At the EAM (force field) level, NiAgCu6 (space group #10) (pressure: 2.5 GPa) shows a cell volume per atom of 12.3 Å3/atom. According to HSE06+D3, Ga2ScB3N6 (space group #189) has a cell volume per atom of 14.0 Å3/atom. At the GFN1-xTB (tight binding) level, Ga2InPAs2 (space group P3m1) shows a cell volume per atom of 24.2 Å3/atom. At the PBEsol level, LiZn4As3 (space group #166) shows a cell volume per atom of 18.5 Å3/atom. According to r²SCAN, NaCa3Ta2O9 (space group #164) has a cell volume per atom of 13.1 Å3/atom. At the r²SCAN level, Ti4RuCo4Ni (space group #123) ((001) in-plane biaxial strain of -1.5%) shows a cell volume per atom of 12.4 Å3/atom. At the vdW-DF3-opt1 level, Ca6SnSiNF (space group #216) shows a cell volume per atom of 21.8 Å3/atom. At the CHGNet 0.3.0+D3(BJ) (machine-learned potential) level, Bi2Se2Te (space group #160) ((0001) in-plane biaxial strain of +1%) (remark: doubtful: it relaxed to a cell whose proportions differ from the given one's by over 8%) shows a cell volume per atom of 29.5 Å3/atom. When unstrained Bi2Se2Te (R-3m) is measured, the volume is 29.43 Å³/atom (diffraction). At the PET-MAD-S 1.6 (machine-learned potential) level, MnP-type ZrTe (space group Pnma) shows a cell volume per atom of 24.9 Å3/atom. When ZrTe (Pnma) is measured, the volume is 24.20 Å³/atom (293 K, diffraction). At the MACE-MPA-0 (machine-learned potential) level, Ni4CuIn (space group #216) shows a cell volume per atom of 12.7 Å3/atom. At the HSE06 level, ZnSiP2 (space group #33) (uniaxially strained by -0.75% along [100]) shows a cell volume per atom of 19.0 Å3/atom. According to r2SCAN+D3(BJ), C14H14Cl2N2OHg (space group #2) has a cell volume per atom of 10.8 Å3/atom. In experiments on it, the volume is 11.55 Å³/atom (293 K, diffraction).